## HfGe$_2$ (No. 70)
SOGGA results
formation energy: -0.61 eV per atom

## ordered Ag2TiSe0.5S0.5Te2 (No. 8)
PBEsol results
formation energy: -0.34 eV per atom

## BaMnPF (P4/nmm)
HSE06 results
formation energy: -2.09 eV per atom

## ZnGa$_2$GeN$_4$ (No. 25)
PET-OMat-S (machine-learned potential) results
formation energy: -0.32 eV per atom

## TiSi$_4$C$_5$ (No. 44)
HSE06 results
formation energy: -0.22 eV per atom

## Sc$_4$RuIr$_3$ (No. 139)
r²SCAN results
formation energy: -1.04 eV per atom

## MnP-type IrSi
LDA results
remark: doubtful: it includes the strain energy of another functional's geometry
formation energy: -0.72 eV per atom
experiment: formation enthalpy = -129 kJ/mol

## Sr2AgAuAsPO8 (Amm2)
mBEEF results
formation energy: -2.08 eV per atom

## Sc$_2$Te$_3$ (No. 148)
LDA results
remark: doubtful: it includes the strain energy of another functional's geometry
formation energy: -1.22 eV per atom

## K$_2$GeF$_2$Cl$_4$ (No. 139)
HSE06 results
remark: doubtful: it includes the strain energy of another functional's geometry
formation energy: -1.91 eV per atom

## NiCr (No. 51)
BEEF-vdW results
formation energy: 0.06 eV per atom

## ScCuSi (P-62m)
SCAN results
remark: doubtful: it includes the strain energy of another functional's geometry
formation energy: -0.70 eV per atom

## BaLa$_2$Cd (No. 99)
optPBE-vdW results
formation energy: -0.14 eV per atom

## B4P2NSb (P-4m2)
HSE06 results
formation energy: 0.08 eV per atom

## Pb3Sn3Se2Te4 (C2/m)
LDA results
remark: doubtful: it includes the strain energy of another functional's geometry
formation energy: -0.38 eV per atom

## Li$_2$LaBiS$_4$ (No. 10)
PET-MAD-S 1.6+D3(BJ) (machine-learned potential) results
formation energy: -1.57 eV per atom

## Sr2CdSb2 (Cmc21)
PET-MAD-S 1.6 (machine-learned potential) results
formation energy: -1.04 eV per atom

## RuPt$_2$Zn (No. 119)
PET-OMat-S (machine-learned potential) results
formation energy: -0.11 eV per atom

## InGa$_2$AlSb$_4$ (No. 156)
PET-MAD-S 1.6 (machine-learned potential) results
formation energy: -0.22 eV per atom

## Au$_3$TaSe$_2$Te$_2$ (No. 35)
PET-MAD-S 1.6 (machine-learned potential) results
formation energy: -0.34 eV per atom

## Ta$_3$NbVN$_5$ (No. 156)
r²SCAN results
formation energy: -1.30 eV per atom

## CdSiN$_2$ (No. 122)
LDA results
formation energy: -1.09 eV per atom

## RbKCa$_2$P$_2$ (No. 99)
HSE06 results
remark: doubtful: it includes the strain energy of another functional's geometry
formation energy: -0.85 eV per atom

## NaPdPS$_4$ (No. 140)
r²SCAN results
formation energy: -0.70 eV per atom

## ZrNbMoN3 (P6322)
MS-B86bl results
formation energy: -0.81 eV per atom

## MoB$_3$ (No. 12)
r²SCAN+rVV10 results
formation energy: -0.24 eV per atom

## W$_3$Ir (No. 223)
BEEF-vdW results
formation energy: 0.00 eV per atom

## LuRhF$_6$ (No. 148)
PBEsol results
formation energy: -2.73 eV per atom

## CuSc$_3$P$_2$Te$_2$ (No. 115)
PBEsol results
formation energy: -0.78 eV per atom

## In$_2$Al$_2$As$_3$P (No. 160)
PBEsol results
formation energy: -0.30 eV per atom

## CsNa$_2$BN$_2$ (No. 139)
WC results
formation energy: -0.53 eV per atom

## Cd$_6$Te$_5$S (No. 23)
optB88-vdW results
remark: doubtful: it includes the strain energy of another functional's geometry
formation energy: -0.36 eV per atom